Computed values

L12 TiZn3 (space group Pm-3m) by PBEsol -> bulk modulus 115 GPa
fluorite-type LuH2 (space group Fm-3m) by PBE -> bulk modulus 95 GPa
Mo₃Ti (space group Cmmm) by PBEsol -> bulk modulus 231 GPa
PbF₂ (space group Fm3̄m) by PBEsol -> bulk modulus 77 GPa; vs expt.: bulk modulus = 64 GPa (neutron diffraction under pressure)